{"compound": "MoSe2S2", "space_group": "R-3, no. 148", "method": "r2SCAN, for the best-conducting or the mean polarisation", "remark": "above a zero of ε1 at 0.48 eV that is too damped to count", "energy of the lowest plasmon for the best-conducting or the mean polarisation [eV]": 9.47}
{"compound": "Ag3Tl7", "space_group": "P6_3mc, no. 186", "method": "a learned potential, Reuss's bound at 300 K, on a structure that the potential relaxed and DFT didn't", "Reuss bulk modulus at 300 K by a learned potential [GPa]": 41.7}
{"compound": "Rb2SnBr2Cl2", "space_group": "I4/mmm, no. 139", "method": "HSE", "calculated least direct gap [eV]": 1.91}
{"compound": "BiIBrCl", "space_group": "Pnma, no. 62", "method": "r2SCAN+D4", "mean electron effective mass [m_e]": 0.64}
{"compound": "InNb6Se2S6", "space_group": "P-3", "method": "r2SCAN+rVV10", "net magnetic moment [μB/atom]": 0.00}
{"compound": "CaN2", "space_group": "I4/mmm, no. 139", "method": "GGA-PBEsol", "phonon-limited resistivity at 300 K along the best direction [μΩ cm]": 10.25, "ratio of the highest to the lowest resistivity by direction": 1.92, "phonon-limited resistivity at 77 K by Ziman's formula [μΩ cm]": 1.41, "rise of the phonon-limited resistivity with temperature at 300 K [% per K]": 0.41, "Drude lifetime of the electrons at 300 K [fs]": 10.1, "plasma energy in PBEsol [eV]": 5.68}
{"compound": "GaAlW2O8", "space_group": "Cm", "method": "r²SCAN", "remark": "without LO-TO splitting", "highest zone-center phonon frequency [cm-1]": 882}
{"compound": "S3O8", "space_group": "P1, no. 1", "method": "r2SCAN+rVV10", "density [g/cm³]": 2.30, "energy above competing phases [meV/atom]": 19, "cohesive energy [eV/atom]": 4.03}
{"compound": "Hg3Ga2S2Br4", "space_group": "P-1", "method": "r2SCAN+rVV10", "calculated band gap [eV]": 2.51}
{"compound": "LaAgCd", "space_group": "P-62m, no. 189", "method": "isotropic Eliashberg theory in r2SCAN", "superconducting temperature by isotropic Eliashberg theory in r2SCAN [K]": 3.4}
{"compound": "RbHgF3", "space_group": "Cmce", "method": "r²SCAN", "volume [Å³/atom]": 20.2, "lab value": "RbHgF3 (Pm-3m): volume = 17.86 Å³/atom (diffraction)"}
{"compound": "Pt2PdSi", "space_group": "Cmcm, no. 63", "method": "r²SCAN", "volume [Å³/atom]": 14.8}